Simulation summary

Formula & Space group & System & Method & Remark & Result & measured \\
\hline
ScPdCuSn & No. 216 & - & PBEsol & - & ρ(300 K) 33.2 μΩ cm & - \\
Pt$_6$AuMn & No. 225 & - & PBEsol & not the ground state & maximum local spin moment 3.945 μ_B; Poisson's ratio (Hill) 0.358; speed of sound (longitudinal, polycrystalline) 4.227 km/s; transverse acoustic velocity v$_T$ in polycrystalline form 1.986 km/s; Debye characteristic temperature from elastic data 269.4 K & - \\
Fe2P-type Pd$_2$Ge & - & - & rev-vdW-DF2 & - & atomic volume 15.1 Å³/atom & - \\
CaMnCr$_4$Se$_8$ & No. 216 & ε_[111] = -0.5%, uniaxial & r2SCAN & - & computed bandgap 0.89 eV & - \\
Pt$_2$CuAl & No. 123 & - & r2SCAN & - & unit-cell edge length a 3.971 angstrom; c 3.488 angstrom; crystal density 14.51 g/cm³; mean distance to the closest neighbouring atom 2.643 angstrom & - \\
AuGeTe$_4$ & No. 12 & biaxially strained by +1.2% in the (010) plane & r2SCAN & - & atomic volume 27.4 Å³/atom & - \\
fluorine & No. 64 & at 2 GPa & HSE06+D3 & without LO-TO splitting & highest phonon wavenumber at q = 0 (without LO–TO splitting) 1097 cm-1 & - \\
P$_2$Se & No. 11 & - & HSE06+D3(BJ) & - & computed bandgap 0.62 eV & - \\
NaGaSbH & No. 156 & - & DD-RSH-CAM & - & computed bandgap 1.44 eV & - \\
ordered NaIn$_{0.5}$Ga$_{0.5}$Se$_2$ & No. 82 & at 1 GPa & HSE06 & - & lowest optical-branch frequency at the BZ center (negative for an imaginary mode) 53.18 cm-1 & - \\
BaY$_3$ & No. 123 & - & PBEsol & - & ρλ perpendicular to the c-axis 10.47 10⁻¹⁶ Ω m²; product of resistivity and electron mean free path along the c direction 24.66 10⁻¹⁶ Ω m² & - \\
Ga$_4$NP$_2$As & No. 8 & biaxially strained by +2.4% in the (001) plane & GFN1-xTB (tight binding) & - & atomic volume 20.8 Å³/atom & - \\
Sr$_3$S$_2$Te & No. 164 & - & HSE06 & - & computed bandgap 2.24 eV & - \\
Cd2Pb2SeS3 & C2 & - & HSE06 & without LO-TO splitting & highest phonon wavenumber at q = 0 (without LO–TO splitting) 246 cm-1 & - \\
ordered K$_2$S$_{0.5}$Se$_{0.5}$ & No. 12 & - & LDA & doubtful: it includes the strain energy of another functional's geometry & E$_{form}$ -1.01 eV per atom & - \\
Ga3Al2N2P3 & I-4m2 & - & PBEsol & - & compression modulus 113 GPa & - \\
FeMo$_5$Ge$_2$ & No. 115 & - & HSE06 & - & atomic volume 14.6 Å³/atom & - \\
α-Ti & P63/mmc & -0.8% uniaxial strain along [1-100] & MEAM (force field) & - & atomic volume 17.6 Å³/atom & unstrained Ti (P63/mmc): volume 17.66 Å³/atom (diffraction) \\
YLuPBiO$_8$ & No. 119 & - & SevenNet-0+D3(BJ) (machine-learned potential) & without LO-TO splitting & highest phonon wavenumber at q = 0 (without LO–TO splitting) 949 cm-1 & - \\
Rb$_2$TlInO$_4$ & No. 10 & +2% biaxial strain in (010), no Poisson relaxation & r2SCAN0 & - & computed bandgap 3.30 eV & - \\
ScZr$_3$N & No. 221 & - & HSE06 & without LO-TO splitting & highest phonon wavenumber at q = 0 (without LO–TO splitting) 474 cm-1 & - \\
RbInSnBr6 & P312 & - & HSE03 & - & computed minimum direct band gap 2.968 eV & - \\
Ta$_4$W$_2$Ti$_3$ & No. 164 & using the Ta$_4$W$_2$Mo$_3$ cell parameters & r2SCAN & - & ρ(300 K) 43.2 μΩ cm & - \\
ordered Cd$_{0.8}$Hg$_{0.2}$S & No. 160 & - & r2SCAN & - & E$_{form}$ -0.70 eV per atom & - \\
SnMo$_2$CGe$_2$ & No. 119 & - & HSE06 & - & computed bandgap 0.00 eV & - \\
ordered In$_{0.5}$Al$_{0.5}$Bi & No. 122 & - & PBEsol & - & atomic volume 34.8 Å³/atom & - \\
Sc2PtAg & P4/mmm & - & HSE06 & - & Hill shear modulus 38.40 GPa; VRH Young's modulus 102.5 GPa; second-order elastic constant C$_{11}$ 156.0 GPa; second-order elastic constant C$_{12}$ 85.49 GPa; second-order elastic constant C$_{13}$ 86.60 GPa; second-order elastic constant C$_{33}$ 115.5 GPa & - \\
ordered InAs$_{0.8}$Sb$_{0.2}$ & No. 82 & sheared by +1.2% between the [001] and [110] axes & r2SCAN & without LO-TO splitting & highest phonon wavenumber at q = 0 (without LO–TO splitting) 220 cm-1 & - \\
ordered In$_{0.8}$Ga$_{0.2}$Sb & No. 44 & +2.4% biaxial strain in (001), no Poisson relaxation & r2SCAN & - & strain energy per atom 11.34 meV per atom; mean biaxial stress (tension positive) 2.134 GPa & - \\
Li$_4$AgAu$_3$Te$_4$ & No. 12 & - & r2SCAN & doubtful: it relaxed to a cell whose proportions differ from the given one's by over 8% & atomic volume 26.9 Å³/atom & - \\
Rb$_2$HfCl$_2$I$_4$ & No. 12 & ε_[100] = -0.5%, uniaxial & HSEsol & - & computed minimum direct band gap 3.296 eV; strain energy per atom 0.064 meV per atom; uniaxial normal stress (compression negative) -0.109 GPa & - \\
ordered Ba$_{0.5}$Ca$_{0.5}$VNiSb$_2$ & No. 21 & - & r2SCAN+rVV10 & - & E$_{form}$ -0.48 eV per atom & - \\